compound  space group  system  experimental value  functional  remark  result
rhombohedral InAl2P3  R3, rhombohedral  -  -  PBEsol  -  calculated largest spacing between adjacent energy levels near the Fermi level 1.629 eV; calculated HOMO-LUMO gap 1.629 eV
orthorhombic Mg2PN3  Cmc2_1, orthorhombic  cobalt dopant on a magnesium site (Co_Mg), 1 of 12 replaced  undoped Mg2PN3 (Cmc21): band gap = 5.3 eV (powder, N K-edge X-ray emission and absorption spectroscopy)  HSE06  -  calculated largest spacing between adjacent energy levels near the Fermi level 3.861 eV; calculated HOMO-LUMO gap 3.861 eV; net spin magnetic moment per cell 3 μ_B; largest atomic spin magnetic moment 2.567 μ_B
Pb5ZnS5Te  P1  neutral S vacancy (site 1 of 5), 24-atom cell  -  r²SCAN  -  calculated largest spacing between adjacent energy levels near the Fermi level 0.723 eV; calculated HOMO-LUMO gap 0.723 eV
monoclinic ReO2F3  P2_1/c, monoclinic  molybdenum dopant on a rhenium site (Mo_Re), 1 of 8 replaced  -  r2SCANh  doubtful  calculated largest spacing between adjacent energy levels near the Fermi level 2.873 eV
Pb3Zr2TiO9  Amm2  Ta substituting for Zr, 1 in 4  -  PBEsol  -  calculated largest spacing between adjacent energy levels near the Fermi level 2.253 eV; calculated HOMO-LUMO gap 0.000 eV
orthorhombic HHgOF  P2_12_12_1, orthorhombic  -  -  DD-RSH-CAM  -  calculated largest spacing between adjacent energy levels near the Fermi level 4.506 eV; calculated HOMO-LUMO gap 4.506 eV
tetragonal CdHg4Te5  I-4, tetragonal  -  CdHg4Te5 (alloy, F-43m): band gap = 0.15 eV (295 K, standard empirical value)  HSE06  -  calculated largest spacing between adjacent energy levels near the Fermi level 0.252 eV; calculated HOMO-LUMO gap 0.252 eV
Cs2SrCdCl6  Fm-3m  -  -  r2SCAN0  -  calculated largest spacing between adjacent energy levels near the Fermi level 6.828 eV; calculated HOMO-LUMO gap 6.828 eV
Ga2Al2P3Sb  P3m1  -  -  PBE0  -  calculated largest spacing between adjacent energy levels near the Fermi level 1.343 eV; calculated HOMO-LUMO gap 1.343 eV
2H-BaNiO3  P6_3/mmc, hexagonal  manganese dopant on a nickel site (Mn_Ni), 1 of 12 replaced  -  GW (G₀W₀@r2SCAN)  -  calculated largest spacing between adjacent energy levels near the Fermi level 3.096 eV; calculated HOMO-LUMO gap 3.096 eV
orthorhombic SrMg2WN4  Pmn2_1, orthorhombic  neutral native magnesium interstitial (Mg_i), supercell of 32 atoms  -  r²SCAN  -  calculated largest spacing between adjacent energy levels near the Fermi level 1.822 eV; calculated HOMO-LUMO gap 0.535 eV
LiInI4O12  -  2D sheet  -  HISS  -  calculated largest spacing between adjacent energy levels near the Fermi level 5.328 eV; calculated HOMO-LUMO gap 5.328 eV